Computed values

r²SCAN predicts that SrPt2Zn2 (space group I4/mmm, #139) has an average volume per atom of 19.7 Å³ per atom.
GGA-PBEsol gives SrCuSbF (space group P4/nmm, #129) an average volume per atom of 20.1 Å³ per atom.
r²SCAN gives SrPt2B (space group P6222) an average volume per atom of 17.4 Å³ per atom.
r2SCAN+rVV10 predicts that tellurium(IV) chloride (TeCl4) (space group I4_1/amd, #141) has an average volume per atom of 24.4 Å³ per atom. Experiment gives TeCl4 (C2/c) a volume of 29.59 Å³/atom (173 K, diffraction).
r²SCAN predicts that Lu4N3 (space group Pm-3m) has an average volume per atom of 15.2 Å³ per atom.
r2SCAN+D4 gives rhombohedral bismuth triselenide (space group R-3m, #166) an average volume per atom of 29.4 Å³ per atom. In the lab, it shows a volume of 28.38 Å³/atom (diffraction).
r2SCAN+D4 gives HgC4F6 (space group P-1, #2) an average volume per atom of 14.0 Å³ per atom. In the lab, it shows a volume of 13.73 Å³/atom (110 K, diffraction).
rev-vdW-DF2 predicts that TlIF (space group C2/m) has an average volume per atom of 31.8 Å³ per atom.